rhombohedral Zn5S4Te (R3m) | PBEsol (remark: doubtful: the gap is so narrow that the bands may be crossed or inverted) | calculated minimum direct band gap 0.110 eV
orthorhombic Sn2SSe (Pmn21), P = 2 GPa | GW (G0W0@PBE) | calculated minimum direct band gap 1.045 eV
orthorhombic La2Se2HI (Pmm2), biaxial ε∥ = -1%, (100) plane | HSE06@PBE | calculated minimum direct band gap 1.254 eV
1T-HfSe2, biaxial ε∥ = +1.5%, (0001) plane | r²SCAN0 | calculated minimum direct band gap 2.927 eV [lab value: unstrained HfSe2 (1T, P-3m1): smallest direct gap = 2.02 eV (reflectivity)]
monoclinic HfSiO4 (C2) | r2SCAN | calculated minimum direct band gap 5.294 eV
trigonal Se (P3221), biaxial ε∥ = -1%, (0001) plane | vdW-DF-cx | calculated minimum direct band gap 0.292 eV [lab value: unstrained Se (P3221): smallest direct gap = 1.95 eV (at an unstated temperature)]
tetragonal Mg5Cd3S8 (P-4) | HSE06@PBE | calculated minimum direct band gap 3.479 eV
tetragonal SrZrO3 (P4mm), P = 6 GPa | PBE0@PBE | calculated minimum direct band gap 6.332 eV
Rb6ClBr5 (C2/m), -1% biaxial strain in the (100) plane | PBEsol | calculated minimum direct band gap 4.206 eV
rutile SnO2 (P42/mnm) | HSE06 | calculated minimum direct band gap 2.656 eV [lab value: band gap = 3.6 eV (300 K, optical)]
monoclinic SbGaAl2N4 (Pm) | HSEsol | calculated minimum direct band gap 1.945 eV
monoclinic Mg5ZnS6 (C2/m), [100] axis strained uniaxially by +2% | r2SCAN | calculated minimum direct band gap 2.610 eV
MoSeTe, sheet, +1% biaxial strain in its plane | HSE06 | calculated minimum direct band gap 1.702 eV
orthorhombic Ge2TeSe (Pmc21), biaxial ε∥ = +1.2%, (001) plane | HSE06 | calculated minimum direct band gap 1.055 eV
luzonite-type InGa3As4 | HSE06@PBE | calculated minimum direct band gap 0.789 eV [lab value: In0.25Ga0.75As (alloy, F-43m): band gap = 1.18 eV (film, strained on GaAs, optical measurement)]
rhombohedral Sb2STe2 (R3m), biaxial ε∥ = +1%, (0001) plane | HSE06@PBE | calculated minimum direct band gap 0.556 eV
rhombohedral Ga4P2AsSb (R3m) | r2SCAN (remark: doubtful: the gap is so narrow that the bands may be crossed or inverted) | calculated minimum direct band gap 0.077 eV
monoclinic AlB3N4 (Pm), [100] axis strained uniaxially by +1% | HSE06@PBE | calculated minimum direct band gap 5.001 eV
orthorhombic AgBF4 (Cmcm), using the NaBF4 cell parameters | HSE06 | calculated minimum direct band gap 5.375 eV
rhombohedral InGaO3 (R3c) | r²SCANh | calculated minimum direct band gap 3.317 eV [lab value: InGaO3 (β-Ga2O3 type, C2/m): band gap = 3.3 eV (approximate)]
HfZrO4 (P-4m2), -1.6% biaxial strain in the (001) plane | PW91 | calculated minimum direct band gap 4.509 eV
zincblende GaP (F-43m), using the AlP cell parameters | PBE0 | calculated minimum direct band gap 3.240 eV [lab value: unstrained GaP (F-43m): smallest direct gap = 2.78 eV (E0 end point of the alloy series)]
AgAlAs2P2 (C2), at 1.5 GPa | r2SCAN | calculated minimum direct band gap 1.426 eV
trigonal InGaAs2 (P3m1) | PBE0 | calculated minimum direct band gap 1.027 eV [lab value: Ga0.5In0.5As (alloy, F-43m): band gap = 0.81 eV]